DFT results

formula; space group; case; theory; remark; result; experiment
B2 NiAl; -; in the RuAl lattice; DFT-PBE; -; "density of states N(E) averaged over approximately EF ± 0.2 eV 0.474 states/eV per atom; mean carrier speed at the Fermi energy 6.836 10⁵ m/s; maximum site-projected spin moment 0.000 μB; isotropically averaged Drude plasma energy 6.697 eV; direction-averaged resistivity scaling figure of merit (ρ0λ) 7.880 10⁻¹⁶ Ω m²"; -
zinc-blende GaSb; F-43m, cubic; +1% uniaxial strain parallel to [111]; PBE0; -; computed VBM–CBM gap 0.88 eV; unstrained GaSb (zincblende, F-43m): band gap 0.7 eV (300 K)
WAl3N4; P-6m2, hexagonal; -; MACE-MPA-0 (machine-learned potential); without LO-TO splitting; top zone-centre optical mode 713 cm^-1; -
HfTiTaN3; P3m1, trigonal; -; DFT-PBE; -; density of states N(E) averaged over approximately EF ± 0.4 eV 0.376 states/eV per atom; -
MnCoS2; R-3m, rhombohedral; -2% uniaxial strain parallel to [0001]; DFT-PBEsol; -; cell volume per atom 13.4 Å3/atom; -
In2GaAlO6; R3, rhombohedral; -; AM05; -; computed direct band gap 2.396 eV; -
Mg2PBr; R3m, rhombohedral; biaxial ε∥ = -2%, (11-20) plane; GW (G0W0@PBE); -; computed VBM–CBM gap 1.24 eV; -
TiSSe; P3m1, trigonal; in the ZrSSe lattice; TPSS; -; computed VBM–CBM gap 0.34 eV; -
CuCo4AlSe8; F-43m; -1% uniaxial strain along [111]; MACE-MPA-0 (machine-learned potential); -; cell volume per atom 18.4 Å3/atom; -
Ta3NbC4; Pmmm, orthorhombic; -; DFT (LDA); -; computed VBM–CBM gap 0.00 eV; -
CsFe2In9; Cmmm, orthorhombic; -; DFT-PBE; -; "a-axis length 9.023 Å; lattice parameter b 15.79 Å; lattice parameter c 4.295 Å"; -
SnSi2O6; C2; -; DFT-PBE; -; "density 3.357 g/cm3; average nearest-neighbour interatomic distance 1.669 Å; a-axis length 9.363 Å; lattice parameter b 4.964 Å; lattice parameter c 5.766 Å; lattice parameter β (conventional cell) 90.74 deg"; -
WC-type TaC; -; -; DFT-PBE; -; E_f -0.24 eV atom⁻¹; TaC (Fm-3m): formation enthalpy -34.3 kcal/mol (298 K)
cubic perovskite BaGeO3; -; initialized in Pm-3m symmetry; PBEsol+D3; doubtful: it includes the strain energy of another functional's geometry; E_f -2.28 eV atom⁻¹; -
B2 TiRu; Pm-3m, cubic; biaxial ε∥ = -1.6%, (001) plane; PET-OMAD-S (machine-learned potential); -; "E(ε) − E(0) 10.20 meV/atom; half-trace of the in-plane stress tensor (compression negative) -7.367 GPa"; -
NiAl3; R-3m, rhombohedral; -; WC; -; "density of states N(E) averaged over approximately EF ± 0.2 eV 0.318 states/eV per atom; mean carrier speed at the Fermi energy 6.612 10⁵ m/s"; -
Pb6PAs3; R-3m, rhombohedral; -; DFT-PBEsol; -; "Voigt–Reuss–Hill shear modulus 10.56 GPa; isotropic Young's modulus in the Voigt–Reuss–Hill (VRH) scheme 29.35 GPa; elastic modulus C11 56.08 GPa; elastic modulus C12 35.83 GPa; elastic modulus C13 38.21 GPa; elastic modulus C33 63.71 GPa"; -
Ge3Si5C4; Pm, monoclinic; biaxial ε∥ = -1.6%, (100) plane; DFT (r2SCAN); -; cell volume per atom 13.3 Å3/atom; -
RbAu3O2; P-3m1, trigonal; -; DFT-PBE; -; E_f -0.42 eV atom⁻¹; -
Ga4TeSeS2; P3m1, trigonal; +1% uniaxial strain parallel to [1-100]; PBE+D3(BJ); -; lowest zone-center optical phonon frequency (negative if imaginary) 23.25 cm^-1; -
NiMn; P4/mmm; -; r2SCAN+rVV10; -; computed VBM–CBM gap 0.00 eV; NiMn (L1_0, P4/mmm): band gap 0 eV (a metal, no gap)
4H-SiC; -; (0001) plane strained biaxially by +2.4%, remaining dimensions unchanged; GFN1-xTB (tight binding); -; computed direct band gap 3.126 eV; unstrained SiC (cubic, F-43m): smallest direct gap 6.0 eV (300 K)
Mn3Ni2Si; Fd-3m, cubic; -; DFT-PBE; -; E_f -0.18 eV atom⁻¹; -
ScInN2; C2/m; +0.8% biaxial strain in the (001) plane; DFT-PBEsol; -; me* 0.16 m_0; -